Ta2WN3 [P-62c] | PBEsol | wavenumber of the lowest-lying optical phonon at the Brillouin zone centre (negative if imaginary): 107.1 1/cm
BaSe2S [P-421m, No. 113], -3% uniaxial strain along [100] | PET-OMat-S (machine-learned potential) | average volume per atom: 29 A^3/atom
Mn5Mg2STe6 [R3m, No. 160] | r2SCAN (remark: not the ground state) | volumetric mass density: 4.273 g cm⁻³ | mean NN distance: 2.692 Å | unit-cell edge length a: 4.446 Å | c-axis length: 76.34 Å | mean bond length between the Mn site and its 4 nearest neighbours: 2.727 Å
TaLa2LiS4O2 [P1, No. 1] | HSE06 | calculated Eg^dir: 2.659 eV | hole eff. mass (directional harmonic avg.): 0.768 m_0
ordered Ga0.4Sc0.6N [C2/m, No. 12] | r2SCAN | calculated Eg^dir: 1.744 eV
Cd3ZnMg2Se4Te2 [P1, No. 1] | vdW-DF-cx (remark: doubtful: it includes the strain energy of another functional's geometry) | E_f: -0.7 eV/atom
γ-Si3N4 [Fd-3m, No. 227] | HSE06 | calculated band gap: 4.8 eV; vs measured: band gap = 4.8 eV (c (cubic))
ordered Li0.25Na0.75I [I-42m, No. 121] | r²SCAN+rVV10 | conduction-band effective mass: 0.35 m_0
ordered Mg0.5Hg0.5SiP2 [I-4, No. 82] | PBEsol | stiffness matrix element C13: 65.72 GPa | stiffness matrix element C33: 102.4 GPa | stiffness matrix element C44: 50.07 GPa | Poisson's ratio (Voigt–Reuss–Hill average): 0.300 | polycrystalline P-wave velocity: 5.674 km s⁻¹ | shear sound speed (polycrystalline): 3.030 km s⁻¹
AcBr2I [Cmcm, No. 63] | PBEsol | hole eff. mass (directional harmonic avg.): 0.712 m_0 | G_VRH: 16.30 GPa | modulus of elasticity (Hill average): 41.99 GPa | Poisson's ratio (Voigt–Reuss–Hill average): 0.288 | polycrystalline P-wave velocity: 2.906 km s⁻¹
ordered GeS0.5Se1.5 [Pm, No. 6] | rVV10 | calculated band gap: 0.0 eV
Ca2LiPSe [P4/mmm, No. 123], -4.5% biaxial strain in the (001) plane | HSE06 | calculated Eg^dir: 2.078 eV
LiIr2Zr [P4/mmm, No. 123] | vdW-DF2 | E_f: -0.7 eV/atom
BiY6O12 [R-3, No. 148], -4.5% biaxial strain in the (11-20) plane | HSE06 | calculated band gap: 0.0 eV
Ta2WGeSi5 [C2] | rVV10 | electronic density of states near the Fermi level (within about 0.2 eV): 0.245 states/eV per atom
δ-Ni3Nb, +2% uniaxial strain along [010], other dimensions held | PBEsol | wavenumber of the lowest-lying optical phonon at the Brillouin zone centre (negative if imaginary): 142.8 1/cm
LiNbO3-type MgTiO3 [R3c], -1% uniaxial strain along [11-20] | HSE06 | calculated band gap: 5.1 eV; vs measured: unstrained MgTiO3 (R-3): band gap = 3.7 eV (298 K)
V6SiAs [Pm-3, No. 200] | HSEsol | calculated band gap: 0.0 eV
AgYSr2Se4 [P2/m, No. 10] | r²SCAN+D3(BJ) (remark: doubtful: it includes the strain energy of another functional's geometry) | E_f: -1.9 eV/atom
SrNiSnGe2 [I4mm] | r2SCAN | electronic density of states near the Fermi level (within about 0.2 eV): 0.370 states/eV per atom | orientationally averaged unscreened plasma frequency: 5.115 eV | Drude ħω_p (ab-plane component): 5.511 eV | Drude plasma energy ħω_p along the c axis: 4.215 eV | direction-averaged ρλ: 14.74 10⁻¹⁶ Ω m² | basal-plane ρλ: 12.91 10⁻¹⁶ Ω m²
Ni5Fe [P4/mmm, No. 123] | PBEsol | bulk modulus B0: 222 GPa
RuFeB2 [Imm2, No. 44] | OFR2 | electronic density of states near the Fermi level (within about 0.2 eV): 0.442 states/eV per atom | average Fermi velocity: 3.996 10⁵ m/s
ZnGa2GeN4 [I-42m], +4.5% biaxial strain in the (001) plane | r2SCAN | average volume per atom: 12 A^3/atom
Ru2ZnP [P4/mmm] | PBEsol | average volume per atom: 13 A^3/atom
ZnCdSSe [Cm] | PBEsol | highest zone-center phonon frequency of the computed cell: 299.3 1/cm | E_mix (ref. Cd2SSe and Zn2SSe, both Cm): 9.760 meV atom⁻¹
beta-PbO2 [P42/mnm] | LDA | average volume per atom: 14 A^3/atom; vs measured: volume = 13.87 Å³/atom (diffraction)
Y2Zr2Ag [I4/mmm] | PBEsol | average volume per atom: 24 A^3/atom
AlMn3 [Fm-3m, No. 225] | r²SCAN+SOC (remark: not the ground state; doubtful) | net magnetic moment μ: 2.4 Bohr magnetons per atom
Li4HfS4 [I-42m] | HSE06 | calculated Eg^dir: 4.603 eV
Sn2AgNi2 [P3m1, No. 156] | LAK | calculated band gap: 0.0 eV
Au4PtBa [Cmmm, No. 65] | optB88-vdW | average volume per atom: 22 A^3/atom
Pd2AgZn [Fm-3m], at 8 GPa | HSE06 | wavenumber of the lowest-lying optical phonon at the Brillouin zone centre (negative if imaginary): 159.2 1/cm